Computed values

With WC, we obtain for the Ta-Pd compound Ta3Pd2 (I4/mmm, no. 139) (on the lattice of V3Pd2) a calculated band gap of 0.00 eV.
Calculations on Ti2Pt2GeSi (P-4m2) (+2.4% biaxial strain in the (001) plane, other dimensions held) with DFT (PBEsol) yield a calculated Eg^dir of 0.823 eV.
With r²SCAN+D3(BJ), we obtain for ordered Hf0.5Zr0.5SeTe (P-3m1, no. 164) a D_calc of 6.758 g/cc, a mean distance to the closest neighbouring atom of 2.785 angstrom, an a of 3.864 angstrom, a lattice parameter c of 12.98 angstrom and a mean bond length between the Zr site and its 6 nearest neighbours of 2.708 angstrom.
With PET-OMat-S (machine-learned potential), we obtain for K2AgTlI4 (potassium silver thallium iodide) (P2/m, no. 10) an isotropic shear modulus μ (Hill approximation) of 4.62 GPa, a Hill Young's modulus EH of 11.60 GPa, a νH of 0.255, a longitudinal wave velocity of the polycrystalline aggregate of 1.806 km/s, a transverse sound velocity vt of the polycrystalline aggregate of 1.036 km/s and a Debye temperature (elastic) of 97.60 K.
Calculations on As2Se3 (P-3m1, no. 164) (+0.8% biaxial strain in the (0001) plane) with HSE06+D3 yield a lowest ω_opt(Γ) (< 0 if imaginary) of -29.70 cm^-1.
With r2SCAN meta-GGA, we obtain for Cd4MgZnSe5Te (Cm, no. 8) a lowest ω_opt(Γ) (< 0 if imaginary) of 34.41 cm^-1.
Calculations on NaLiTe (sodium lithium telluride) (P42/mmc, no. 131) with r2SCAN meta-GGA yield an E_f of -1.12 eV per atom.
With PET-OMat-S (machine-learned potential), we obtain for cubic ScN (-1.5% biaxial strain in the (110) plane) a total energy per atom referenced to zero strain of 7.601 meV per atom and an average in-plane stress (tensile positive) of -7.161 GPa.
Calculations on AuBiS2 (gold bismuth sulfide) (R-3m, no. 166) (+0.75% biaxial strain in the (0001) plane) with HSE06 hybrid DFT yield a calculated band gap of 1.20 eV.
Calculations on BaPtSi3 (barium platinum silicide) (I4mm, no. 107) with r²SCAN+D3(BJ) yield a density of states within about 0.2 eV of the Fermi energy of 0.310 states/eV per atom.
Calculations on MoTe2 (P-6m2) with r²SCAN+rVV10 yield a cell volume per atom of 28.3 A^3/atom. In the lab, MoTe2 (P63/mmc) shows a volume of 24.96 Å³/atom (diffraction).
With vdW-DF3-opt2, we obtain for BeZn3S4 (P3m1) a calculated Eg^dir of 2.451 eV.
Calculations on CsK4CuO2S (P4/mmm, no. 123) with DFT (PBEsol) yield an E_f of -1.07 eV per atom.
With r2SCAN meta-GGA, we obtain for LiFeF4 (lithium iron fluoride) (I-4, no. 82) a magnetic moment per atom of 0.83 μ_B/atom.
Calculations on Cd3PbSe4 (cadmium lead selenide) (Pmmm, no. 47) (on the lattice of Ca3PbSe4) with HSE06 hybrid DFT yield a calculated band gap of 0.00 eV.
Calculations on the Ba-Ir-Cu-Zn compound BaIrCuZn (R3m, no. 160) with HSE06 hybrid DFT yield a calculated band gap of 0.00 eV.
Calculations on the Fe-Co-Pt compound FeCo2Pt (P4/mmm, no. 123) with DFT (PBEsol) yield a C12 of 181.7 GPa, a C13 of 182.2 GPa, a C33 of 303.6 GPa, a C44 of 166.1 GPa, a largest single-site spin moment (m_max) of 2.774 Bohr magnetons and a νH of 0.287.
Calculations on Na2CdGeS4 (I-4, no. 82) with MACE-MPA-0 (machine-learned potential) yield an isotropic shear modulus μ (Hill approximation) of 8.36 GPa, a Hill Young's modulus EH of 22.84 GPa, a C11 of 54.51 GPa, a C12 of 24.20 GPa, a C13 of 27.76 GPa and a C33 of 25.01 GPa.
With Tersoff (force field), we obtain for zinc-blende Si0.5Ge0.5 (F-43m, no. 216) (at 1.5 GPa) a cell volume per atom of 20.9 A^3/atom.
With PBEsol on HSE06 bands + SOC, we obtain for ordered Ga0.5Al0.5P (R3m, no. 160) a mobility of holes parallel to the basal plane at room temperature of 164.8 cm2/V·s, a hole drift mobility μp (∥ c, T = 300 K) of 122.4 cm2/V·s, a μp (∥ strained plane, avg., 300 K) of 164.8 cm2/V·s and a hole mobility μh normal to the plane of strain at room temperature of 122.4 cm2/V·s.
With OFR2, we obtain for AlAsO4 (F-43m, no. 216) an electron band mass of 0.50 m_0.
With HISS, we obtain for RbCdIrCl6 (rubidium cadmium iridium chloride) (P312, no. 149) a C44 of 6.78 GPa, a νH of 0.311, a longitudinal wave velocity of the polycrystalline aggregate of 2.832 km/s, a transverse sound velocity vt of the polycrystalline aggregate of 1.483 km/s and a Debye temperature (elastic) of 159.1 K.
Calculations on Sc3TiIn4 (I4/mmm) (on the lattice of LuSc3In4) with optB88-vdW yield a magnetic moment per atom of 0.27 μ_B/atom.
Calculations on CsBrF6 (R-3m, no. 166) (+2.25% biaxial strain in the (11-20) plane) with r2SCAN meta-GGA yield a calculated band gap of 4.16 eV.